Computed values

PBE gives MgCr4O8 [F-43m] ((001)-layered antiferromagnetic order) a magnetic moment per atom of 0.0 μB/atom.
PBEsol gives FeBi2SnO6 [Cm] (remark: not the ground state) a magnetic moment per atom of 0.4 μB/atom.
r2SCAN predicts that KCoZn3F9 [Cc] has a magnetic moment per atom of 0.2 μB/atom.
PBEsol gives Fe3PtPd4 [P4/mmm] a magnetic moment per atom of 1.4 μB/atom.
optB86b-vdW gives VPb2 [P6222] a magnetic moment per atom of 0.4 μB/atom.
r2SCAN gives ZrTi2Cr2N5 [R3m] (remark: doubtful) a magnetic moment per atom of 0.5 μB/atom.
PBE+U predicts that SrMg3Ni2O6 [Cm] has a magnetic moment per atom of 0.0 μB/atom.
r2SCAN predicts that RbMn7O12 [Im-3] has a magnetic moment per atom of 1.3 μB/atom.
PW91 predicts that FePt2 [P-3m1] (using the FeCo2 cell parameters) has a magnetic moment per atom of 0.9 μB/atom.
vdW-DF-cx predicts that MoWO5 [Amm2] has a magnetic moment per atom of 0.1 μB/atom.
PW91 gives L10-ordered FePt a magnetic moment per atom of 1.6 μB/atom. In the lab, it shows a net moment of 1.7 μB/atom.
PBEsol predicts that RhCo2 [C2/m] (-3% [010] uniaxial strain) has a magnetic moment per atom of 1.2 μB/atom.
PBEsol gives MnCoNi4Al4 [P4mm] (+3% (001) biaxial strain) a magnetic moment per atom of 0.5 μB/atom.
PBE predicts that W7Co [Im-3m] has a magnetic moment per atom of 0.2 μB/atom.
r2SCAN gives MgCrF5 [C2/c] a magnetic moment per atom of 0.4 μB/atom.
PBE gives ZnMn2O4 [Imma] (under biaxial strain of +1% in the (001) plane, other dimensions fixed) a magnetic moment per atom of 0.3 μB/atom.
PW91 predicts that SnSrRu2O6 [Imm2] has a magnetic moment per atom of 0.2 μB/atom.
PBEsol predicts that CoNi6Cu [P4/mmm] (-1.6% [001] uniaxial strain) has a magnetic moment per atom of 0.7 μB/atom.
LDA predicts that Mn2Ta2O7 [Fd-3m] (FM state) has a magnetic moment per atom of 0.9 μB/atom.
r2SCAN gives PbFe2ZrO6 [R3] (+2% [0001] uniaxial strain) a magnetic moment per atom of 0.0 μB/atom.
MS2 gives Fe3Pd [Pm-3m] (remark: not the ground state; doubtful: the cells may be in different spin or electronic states, so their differences needn't come from the stated change) a magnetic moment per atom of 2.1 μB/atom.
PBE gives Cr3MnSi4 [R3] (remark: doubtful) a magnetic moment per atom of 0.3 μB/atom.
LDA predicts that VWTi2O8 [Pmmm] has a magnetic moment per atom of 0.1 μB/atom.
LDA gives MnSi2 [Fm-3m] a magnetic moment per atom of 0.0 μB/atom.